Calculated properties

DFT (PBE) predicts that the (10-10) surface of sudburyite (PdSb) in P63/mmc (14.1 Å film) has a work function of 4.6 eV. r2SCAN meta-GGA gives a (10-10)-oriented Mg2Sc surface in P63/mmc (5.5 Å slab) a work function of 3.5 eV. DFT (PBEsol) gives a (0001)-oriented HfZr3 surface in P63/mmc (10.2 Å slab) a work function of 4.3 eV. DFT (PBEsol) predicts that a (100)-oriented film of LaSbTe (around 9 Å in thickness, indices relative to the ordered structure's axes, outermost Te exchanged for P) has a work function of 4.3 eV. DFT (PBE) predicts that a (11-20)-oriented GaSe surface in P63/mmc (5.7 Å slab) has a work function of 5.0 eV. In experiments on GaSe (P-6m2), the work function is 5.2 eV (ultraviolet photoemission in ultrahigh vacuum). PBE+D3(BJ) gives a two-dimensional structure of CuZnAsBr in R3m (4-layer-thick film) (remark: doubtful) a work function of 5.0 eV. r2SCAN meta-GGA predicts that a (010)-oriented CsK4 surface in C2/m (11.0 Å slab) has a work function of 2.3 eV. DFT (PBEsol) gives a (10-10)-oriented RhCo surface in R-3m (3.8 Å slab) a work function of 4.5 eV. r2SCAN+rVV10 predicts that the (010) surface of HfTiN in Cmmm (11.2 Å film) has a work function of 3.7 eV. DFT-LDA predicts that a (11-20)-oriented delafossite PdCoO2 surface (7.2 Å slab) has a work function of 5.1 eV. Measurements on PdCoO2 (R-3m) find a work function of 7.8 eV (single crystal, (0001) face, scanning tunnelling microscopy). r2SCAN+rVV10 predicts that the (010) surface of WGeSi in Cmcm (12.1 Å film) has a work function of 4.5 eV. DFT-LDA predicts that the (001) surface of NiAl2 in Immm (8.0 Å film) has a work function of 4.1 eV. HSE06 hybrid DFT gives a (111)-oriented film of La3In (around 9 Å in thickness) (remark: doubtful: this k-mesh is coarse for a metal) a work function of 3.1 eV. DFT (PBE) predicts that a (11-20)-oriented WC-type NbN surface (4.4 Å slab) has a work function of 3.9 eV. As measured, NbN (phase not stated) has a work function of 3.92 eV. PBE+D3 gives the (010) surface of Cu3Al in P21/m (6.7 Å film) a work function of 4.2 eV. vdW-DF2 predicts that the (100) surface of Cu2Sb in P4/nmm (7.9 Å film) has a work function of 4.7 eV. DFT (PBE) gives a sheet of TaNbS2Se2 in C2/m (1 layer) a work function of 5.0 eV. DFT (PBE) gives the (11-20) surface of Hf4Al2CN in P-3m1 (6.4 Å film) a work function of 3.3 eV. PBE+D3(BJ) gives a sheet of vulcanite (CuTe) in Pmmn (1 layer) a work function of 4.3 eV. DFT-LDA predicts that a (11-20)-oriented Ge2SbAuTe5 surface in P3m1 (6.4 Å slab) has a work function of 4.7 eV. DFT (PBEsol) gives a (001)-oriented B20 MnSi surface in P213 (6.8 Å slab) a work function of 4.3 eV. r2SCAN+rVV10 gives a (110)-oriented LiRh2As surface in Fm-3m (8.3 Å slab) a work function of 4.1 eV. DFT-LDA predicts that a two-dimensional structure of GeSb2Te4 in R3m (2-layer-thick film) (remark: doubtful) has a work function of 4.4 eV. DFT (PBE) predicts that a (010)-oriented C54 TiGe2 surface in Fddd (10.8 Å slab) has a work function of 4.5 eV. DFT-LDA predicts that a (110)-oriented FeNiS4 surface in P2/m (10.8 Å slab) (remark: doubtful) has a work function of 5.1 eV. DFT (PBEsol) predicts that a (11-20)-oriented CoAl surface in P-6m2 (6.8 Å slab) has a work function of 4.3 eV. vdW-DF-C09 predicts that a (100)-oriented TaWSi4 surface in Cmmm (9.1 Å slab) has a work function of 4.2 eV. BLYP gives a (11-20)-oriented PdSe surface in P63/mmc (7.6 Å slab) a work function of 4.9 eV. r2SCAN meta-GGA predicts that the (100) surface of MnP-type PdSi in Pnma (5.6 Å film) has a work function of 5.0 eV. r2SCAN meta-GGA predicts that a (010)-oriented CoNiCu surface in Imm2 (3.6 Å slab) has a work function of 4.7 eV. DFT (PBE) gives a (11-20)-oriented Be2YNbSi2 surface in P-3m1 (5.6 Å slab) a work function of 4.3 eV. PW91 gives the (001) surface of Mo2Fe in Fmmm (12.9 Å film) a work function of 4.6 eV.